Computed values

| crystal | symmetry | system | functional | remark | result | experiment |
|---|---|---|---|---|---|---|
| ordered Zr0.5Ti0.5Si | Pmc2_1, orthorhombic | (010)-oriented surface, 5.2 Å film | optB88-vdW | - | density of states within about 0.2 eV of the Fermi level 1.221 states/eV per atom | - |
| ordered Sc0.75In0.25N | C2/m, monoclinic | neutral Sc vacancy (site 1 of 4), 32-atom cell, from the pure elements | r²SCAN+D3(BJ)-ATM | doubtful: it includes the strain energy of another functional's geometry | formation energy 10.1 eV | - |
| CoNiGeSi | Pmc2_1, orthorhombic | (010)-oriented surface, 5.7 Å film | DFT (PBE) | - | work function 4.4 eV | - |
| Hf2CH | R-3m, rhombohedral | O-on-C substitution, 1 in 7 | DFT (PBE) | doubtful: it includes the strain energy of another functional's geometry | substitution energy -2.5 eV | - |
| C | Fd-3m, cubic | - | DFT (PBE) | - | volume 6 Å³/atom | volume 5.67 Å³/atom (diffraction) |
| SrH2 | Fm-3m, cubic | (311)-oriented surface, 10.6 Å film | DFT (PBEsol) | doubtful: it includes the strain energy of another functional's geometry | surface energy 0.8 J/m2 | - |
| Hf2Sn2S3Se5 | Pm, monoclinic | neutral S vacancy (site 3 of 3), 24-atom cell | r²SCAN+D3(BJ) | - | mean outward shift of the defect site's first shell of neighbours 0.083 Å; largest shift of a host atom 0.448 Å | - |
| fcc Ni | - | - | WC | - | density of states at the Fermi level 1.707 states/eV per atom; mean Fermi velocity 2.902 10⁵ m/s; spin polarisation near the Fermi level -79.53 %; largest spin moment on one atom 0.699 μB | ordered moment 0.62 μB (for Ni, neutron scattering) |